crystal & symmetry & system & theory & remark & result & experiment \\
\hline
Ag5LaF8 & No. 119 & - & r2SCANh+SOC & - & theoretical minimum direct band gap 2.371 eV & - \\
Ga2InAlS4Se2 & No. 1 & - & r2SCAN & - & theoretical minimum direct band gap 1.270 eV & - \\
Cd4SnSe5 & No. 82 & (001)-plane biaxial strain: +2% & r2SCAN+rVV10+SOC & - & theoretical minimum direct band gap 1.648 eV & - \\
rock-salt lead selenide & No. 225 & ε_biax = +1% in the (110) plane, all other strains zero & TASK & - & theoretical minimum direct band gap 1.422 eV & unstrained PbSe (rocksalt, Fm-3m): smallest direct gap 0.29 eV (300 K) \\
BiCuRb2 & No. 63 & - & HSE06 & - & theoretical minimum direct band gap 1.216 eV & - \\
NiCaF6 & No. 148 & +4.5% strain along [1-100], no Poisson relaxation & DD-r2SCANH & - & theoretical minimum direct band gap 6.855 eV & - \\
KH4WNS4 & No. 82 & - & LDA & - & theoretical minimum direct band gap 1.799 eV & - \\
TlCdPSe & No. 160 & in the CdInPSe lattice & GAM & doubtful: the gap is so narrow that the bands may be crossed or inverted & theoretical minimum direct band gap 0.051 eV & - \\
SnSrF6 & No. 149 & +1.8% [11-20]/[1-100] shear strain & HSE06 & - & theoretical minimum direct band gap 8.056 eV & - \\
Sr6S5Se & No. 12 & (001)-plane biaxial strain: +2.25% & DSH & - & theoretical minimum direct band gap 4.679 eV & - \\
AgCu3Ba2O4 & No. 12 & at a pressure of 4.5 GPa & r2SCANh & - & theoretical minimum direct band gap 2.711 eV & - \\
Ga2TeSe & No. 187 & - & GW (G₀W₀@r2SCAN) & - & theoretical minimum direct band gap 1.330 eV & GaTe0.5Se0.5 (alloy, monoclinic, C2/m): band gap 1.8 eV (nanostructure, photoluminescence) \\
YGaCO & R-3m & -3% uniaxial strain along [1-100] & rev-vdW-DF2 & - & theoretical minimum direct band gap 1.580 eV & - \\
Ga6PAs4Sb & No. 25 & - & MN12-SX & - & theoretical minimum direct band gap 1.033 eV & - \\
YBS3 & No. 12 & (001)-plane biaxial strain: +1.5% & HSE06 & - & theoretical minimum direct band gap 2.544 eV; E_strained − E_unstrained 3.546 meV per atom; direction-averaged in-plane stress σ_ip (positive for tension) 2.090 GPa & - \\
Al2Se2S & No. 8 & in the Ga2Se2S lattice & GW (G₀W₀@r2SCAN) & - & theoretical minimum direct band gap 3.643 eV & - \\
Rb2ZrF4Cl2 & C2/m & on the lattice of Rb2TiF4Cl2 & DD-RSH-CAM & - & theoretical minimum direct band gap 9.377 eV & - \\
PdPbF6 & R-3m & - & r2SCAN & - & theoretical minimum direct band gap 2.178 eV & - \\
4H-zinc sulfide & - & - & HSE06 & - & theoretical minimum direct band gap 3.424 eV & band gap 3.85 eV (4H) \\
GaPt2Zr2Sb & No. 122 & at a pressure of 2 GPa & HSE06 & - & theoretical minimum direct band gap 1.454 eV & - \\
SrBaK2I6 & No. 146 & (0001)-plane biaxial strain: -1% & r2SCAN0 & - & theoretical minimum direct band gap 6.156 eV & - \\
Al4P2AsSb & No. 160 & at a pressure of 2 GPa & r2SCAN0 & - & theoretical minimum direct band gap 2.417 eV & - \\
InAgMg2Se4 & No. 121 & (100)-plane biaxial strain: -0.75% & DD-r2SCANH & - & theoretical minimum direct band gap 2.691 eV & - \\
cinnabar (mercury sulfide) & - & ε_biax = +1.6% in the (11-20) plane, all other strains zero & SCAN0 & - & theoretical minimum direct band gap 3.315 eV & unstrained HgS (cinnabar (alpha), P3121): band gap 2.1 eV (direct) \\